| crystal | space group | case | functional | remark | result | expt. |
|---|---|---|---|---|---|---|
| SnGeSi | P-3m1, trigonal | - | DFT-PBEsol | - | DOS within ~0.2 eV of E_F 0.058 states/eV per atom | - |
| Ga3PAsSb | Cm, monoclinic | in the unit cell of In3PAsSb | DFT-PBEsol | - | lowest zone-center optical phonon frequency (negative if imaginary) 50.22 cm^-1 | - |
| MgP4O8 | P-1, triclinic | - | DFT-r2SCAN | without LO-TO splitting | ω_max(Γ) 1116 cm^-1 | - |
| Bi2Ru2ZrHf | P-4m2, tetragonal | - | DFT-HSE06 | - | calculated band gap 0.00 eV | - |
| ordered Ge0.75Sn0.25 | R-3m, rhombohedral | - | PET-OMat-S (machine-learned potential) | - | enthalpy of formation 0.04 eV per atom | - |
| MgScHf | I4mm | - | HSEsol | - | calculated band gap 0.00 eV | - |
| ZnRh2Ta | Pmmm, orthorhombic | - | DFT-PBEsol | without LO-TO splitting | ω_max(Γ) 215 cm^-1 | - |
| TiSiO4 | Cmmm, orthorhombic | in the unit cell of SnSiO4 | evGW0@r2SCAN | - | calculated band gap 3.07 eV | - |
| BiLaCs2Se4 | P2/m, monoclinic | - | DFT-PBEsol | - | electron effective mass m* 0.32 m0 | - |
| HfGeO4 | C2221, orthorhombic | - | MACE-MPA-0 (machine-learned potential) | without LO-TO splitting | ω_max(Γ) 913 cm^-1 | - |
| RhAgRb2H6 | P-3m1, trigonal | - | PBEsol+DMFT | - | largest paramagnetic-state d-shell local moment at long times 0.021 μB; maximum instantaneous local moment of a d shell 1.069 μB | - |
| Bi2OTe2 | C2/m, monoclinic | - | HLE16 | doubtful | hole effective mass (harmonic mean over directions) 0.760 m0 | - |
| ordered In0.8Al0.2Sb | I-4m2, tetragonal | [110], [001] shear strain component = +1.5% | DFT-HSE06 | - | calculated band gap 0.57 eV | - |
| SrCa3S4 | P4/mmm | +1.5% uniaxial strain along [110] | r2SCAN+D3(BJ) | - | atomic volume 24.1 Å3/atom | - |
| ZnCd2MgTe4 | R3m, rhombohedral | - | DFT (LDA) | - | electron effective mass m* 0.08 m0 | - |
| Ga2SeTe2 | Cc, monoclinic | - | DFT (LDA) | - | calculated band gap 1.04 eV | Ga2SeTe2 (defect zincblende with ordered vacancy planes, F-43m): band gap = 1.22 eV (optical transmission and reflectance) |
| Al2YN3 | Imm2, orthorhombic | - | DFT-PBEsol | - | atomic volume 12.5 Å3/atom | - |
| BaCaBeSb2 | Cmc21 | +1.6% biaxial strain in the (100) plane | DFT-PBEsol | - | atomic volume 29.5 Å3/atom | - |
| Ba3SSe2 | Immm, orthorhombic | - | G0W0+BSE | - | index of refraction at 589 nm (excitons included) 2.352 | - |
| TiHfSi2O8 | C222, orthorhombic | - | DFT-PBEsol | without LO-TO splitting | ω_max(Γ) 889 cm^-1 | - |
| PbCuAsO4 | P-1, triclinic | (001) in-plane biaxial strain of +0.75% | DFT-r2SCAN | - | mean NN distance 1.811 Å; d_max from As to its first coordination shell 1.710 Å | - |
| Cu2TaW | P-6m2, hexagonal | - | r2SCAN+SOC | - | DOS within ~0.2 eV of E_F 0.663 states/eV per atom; ⟨v_F⟩ 4.426 10⁵ m/s | - |
| α-O | C2/m | - | rVV10+SOC | - | largest on-site spin moment 0.809 μB; maximum absolute site-resolved orbital moment m_orb 0.001 μB | - |
| AlGaSc2N4 | P3m1, trigonal | - | DFT-r2SCAN | - | atomic volume 12.7 Å3/atom | - |